HSE run on Ba2CaUO6 [P21/c] finished: calculated bandgap energy = 4.13 eV
HSE run on Lu2O2S [P-3m1] finished: calculated bandgap energy = 4.23 eV [observed: optical gap = 4.48 eV (at an unstated temperature, by diffuse reflectance, on a powder)]